With LDA (VWN), we obtain for EuCd₂As₂ in P3̄m1 (constrained to the BaCd₂As₂ lattice) a maximum local spin moment of 6.795 μB.

Calculations on MnZrO₃ in R3̄ with DFT-PBE yield a maximum local spin moment of 4.401 μB.

Calculations on Pt₂MnGa in Fm3̄m (constrained to the Co₂MnGa lattice) with DFT-PBEsol yield a maximum local spin moment of 3.137 μB.

Calculations on WCo₂Al in Fm3̄m (ferromagnetically ordered) with SCAN yield a maximum local spin moment of 1.372 μB.

As measured, unstrained NaMnO2 (P-1) has an ordered moment of 2.92 μB (for Mn, neutron powder diffraction). With DFT-PBE, we obtain for NaMnO2 in P-1 (+1% uniaxial strain along [001]) a maximum local spin moment of 3.067 μB, a strain energy per atom of 0.482 meV atom⁻¹ and a tension-positive uniaxial stress of 1.404 GPa.

Calculations on LiFe₆Ge₄ in R3̄m with DFT-PBE yield a maximum local spin moment of 2.020 μB.

Calculations on Y₂Co₂Al₂O₉ in Pbam with DFT (r2SCAN) yield a maximum local spin moment of 2.860 μB.

Calculations on CsNa₂FeO₃ in Pmmn with DFT (r2SCAN) yield a maximum local spin moment of 3.600 μB.

With DFT-PBEsol, we obtain for Cu₂CoSnSe₄ (copper cobalt tin selenide) in C2 ((001)-plane biaxial strain: +3%, cell clamped out of plane) a maximum local spin moment of 2.082 μB.

Calculations on Rb₃Mn₂FeF₉ in P6₃/mmc with DFT (r2SCAN) yield a maximum local spin moment of 4.590 μB.

With HSEsol, we obtain for Na2Mn2AsSb in P4mm a maximum local spin moment of 4.128 μB.

Calculations on FeSe (iron(II) selenide) in Cmme ((001)-plane biaxial strain: +2.4%, cell clamped out of plane) with LAK yield a maximum local spin moment of 2.951 μB.

With hybrid DFT (HSE06), we obtain for CrTaO4 in Cmmm a maximum local spin moment of 2.877 μB.

With DFT-PBE, we obtain for LaSc2RuO6 in R3 a maximum local spin moment of 0.803 μB.

Calculations on CrCoF₂Cl₂ in Cmmm with DFT-PBE (remark: doubtful) yield a maximum local spin moment of 3.089 μB.

Calculations on HfVO₄ in P4̄m2 with DFT-PBE yield a maximum local spin moment of 1.045 μB.